formula	space group	case	method	remark	result	measured
Sr6CaBi2F10	#65	-	DFT (r2SCAN)	-	difference in reflectivity between polarization directions at a wavelength of 633 nm 73 points; ⟨ε2^inter⟩ (λ = 800–2500 nm) 0.1; volume-normalized absorption cross-section of a small spherical particle in water, averaged over λ = 700–1350 nm 43.0 μm² per μm³; volume-normalized absorption cross-section of a small spherical particle in water, averaged over λ = 400–700 nm 4.5 μm² per μm³	-
iron tetrafluoride	#15	-	r²SCAN+U	-	formation energy -2.08 eV/atom	-
CaRhIn4	Pmma	-	DFT (r2SCAN)	-	crystal density 7.24 g cm⁻³; formation energy ΔEcp relative to the most competing phases -7 meV per atom; cohesive energy of the solid 3.37 eV/atom; N(EF) 0.21 per eV per atom	-
CCPS	#14	-	r²SCAN+rVV10	the magnetic order is undecided	net magnetization 0.00 μB/atom	-
Ta2WOs	Fm-3m	-	DFT (r2SCAN)	-	V/N 16.3 A^3/atom	-
Cd5P2I4(0001) slab	#157	-	r²SCAN+rVV10	may be polar	surface energy σ 0.39 J/m2	-
SrCuAsH	#129	-	r²SCAN+rVV10, from the optical spectrum	-	intraband plasma energy ħω_p 3.68 eV	-
oxygen difluoride	#41	-	r²SCAN+rVV10	-	V/N 13.9 A^3/atom	-
germania(101) slab	#141	-	DFT (r2SCAN)	-	surface energy σ 0.94 J/m2	-
RbTeO3	C2/c	(31-2) surface	DFT (r2SCAN)	-	surface energy σ 0.33 J/m2	-
2H-MoSe2	P63/mmc	-	r²SCAN+rVV10	-	κph,a (300 K, r2SCAN BTE) 49.07 W/(m K); b-axis lattice thermal conductivity at 300 K from the Boltzmann transport equation with r2SCAN 49.07 W/(m K); c-axis κ_lat at 300 K from first-principles Boltzmann transport (r²SCAN) 1.64 W/(m K); cutoff MFP giving half of the total lattice thermal conductivity at 300 K by the BTE with the r2SCAN meta-GGA 124.4 nm; κL (avg., isotopically pure, 300 K, r2SCAN-BTE) 36.04 W/(m K); Γ_4ph/Γ_total of heat-carrying phonons at 300 K (r2SCAN, BTE) 2.0 %	thermal conductivity = 35 W/(m K) (in the basal plane, 295 K, time-domain thermoreflectance), thermal conductivity = 2.5 W/(m K) (along c, 295 K, time-domain thermoreflectance)
KNbMo2Si6N12	#193	-	Boltzmann equation in r²SCAN	-	ratio of coherence conductivity κc to total lattice thermal conductivity κL at 300 K (BTE with the r2SCAN functional) 2.08 %; r2SCAN anisotropy ratio (max/min) of the lattice thermal conductivity κL at 300 K 83.6; lowest directional κL at 300 K (r2SCAN) 0.95 W/(m K); r2SCAN average phonon linewidth-to-frequency ratio at 300 K 0.3 %; lattice thermal conductivity (κxx + κyy + κzz)/3 at 300 K (r2SCAN, BTE) 53.16 W/(m K)	-